At the PBEsol level, monoclinic diindium trioxide (C2/m) (+2% biaxial strain in the (100) plane) shows a mean electron effective mass of 0.15 electron masses. When unstrained In2O3 (Ia-3) is measured, the electron mass is 0.3 m_e (crystalline).
At the PBEsol level, hexagonal Tl₃Br₂I (P6̄m2) shows a static dielectric constant of 17.7.
According to PBE, wurtzite magnesium monoxide (P6₃mc) (+5.4% shear strain between [1-100] and [0001]) (remark: without LO-TO splitting) has a highest zone-center phonon frequency of 524 cm⁻¹. In experiments on unstrained MgO (rocksalt, Fm-3m), the highest zone-centre phonon is 396.5 cm⁻¹ (single crystal, 295 K, infrared reflectance).
At the HSE06@PBE level, anatase HfO2 (I41/amd) (+1.2% shear strain between [110] and [001]) shows a theoretical band gap of 6.30 eV. When unstrained HfO2 (monoclinic, P21/c) is measured, the band gap is 5.7 eV.
At the PET-MAD-S 1.6 (machine-learned potential) level, monoclinic Sc₃GaN₄ (Pm) shows a lowest optical phonon at the zone centre (negative if imaginary) of 95.62 cm⁻¹.
At the GW (G0W0@PBEsol) level, trigonal ScAlN₂ (P3m1) (at 5 GPa) shows a theoretical band gap of 4.51 eV.
According to HSEsol, monoclinic GaAl₃B₂As₆ (Cm) (-1.5% biaxial strain in the (001) plane) has a theoretical band gap of 1.02 eV.
According to PBEsol, monoclinic TaSbO₅ (Pm) (+3.6% uniaxial strain along [010]) has a volume of 14.6 Å³ per atom.
According to PBEsol+D3(BJ), hexagonal ZnIn₂SiO₆ (P6̄m2) has a volume of 11.4 Å³ per atom.
According to r²SCAN, tetragonal NbRu₂Al (P4/mmm) has a density of states within about 0.2 eV of the Fermi level of 0.272 states/eV per atom and a mean Fermi velocity of 4.504 10⁵ m/s.
According to PBE, triclinic K₄PbO₄ (P1̄) (at 0.5 GPa) has a volume of 21.9 Å³ per atom. As measured, K4PbO4 (P-1) at ambient pressure has a volume of 20.79 Å³/atom (diffraction).
According to PET-OMAD-S (machine-learned potential), SiSn (Pm) has a formation energy of 0.15 eV per atom.
According to SevenNet-l3i5 (machine-learned potential), tetragonal SRO327 (I4/mmm) (-2.25% uniaxial strain along [110], other dimensions held) has an energy relative to the unstrained cell of 4.031 meV/atom and a uniaxial stress, positive in tension of -4.239 GPa.
According to MS2, Sn (Imma) has a density of states within about 0.4 eV of the Fermi level of 0.507 states/eV per atom.
At the PBE level, tetragonal lead(II) titanate (P4mm) (+1.6% uniaxial strain along [001], other dimensions held) shows a theoretical smallest direct gap of 2.865 eV.
At the PET-OMat-S+D3(BJ) (machine-learned potential) level, olivine-type magnesium thioaluminate (+2.25% biaxial strain in the (010) plane, other dimensions held) shows an energy relative to the unstrained cell of 10.06 meV/atom and a mean in-plane stress, positive in tension of 3.639 GPa.